DFT results

| Crystal | Symmetry | experimental value | Theory | Calculated electronic band gap [eV] |
|---|---|---|---|---|
| Ag2GeF8 | C2/m, #12 | - | r²SCAN+rVV10 | 0.71 |
| Na2NiV2O4F6·2H2O | P21/c | - | HSE06 | 4.13 |
| Ba4CeTh3As8 | R-3m | - | r²SCAN+rVV10 | 0.62 |
| La8RhAl2 | Immm, #71 | - | r2SCAN | 0.00 |
| NaZnPO4 | I-4, #82 | - | HSE06 | 6.00 |
| TeSe2 | P1, #1 | - | HSE06 | 1.03 |
| CsRhUS3 | Cmcm, #63 | - | HSE06 | 0.00 |
| Pb3Se2I2 | C2/m, #12 | - | HSE06 | 1.72 |
| Ru3Sn2S2 | R-3m, #166 | - | HSE06 | 0.00 |
| Mg3InGa7 | Cmcm | - | r2SCAN | 0.00 |
| ordered Cd0.5Zn0.5Se | P-4m2, #115 | Cd0.5Zn0.5Se (alloy, F-43m): band gap = 2.1 eV (experimental value quoted from Adachi's 2009 compilation) | HSE06 | 1.84 |
| CaCd2 | P63/mmc, #194 | - | r2SCAN | 0.00 |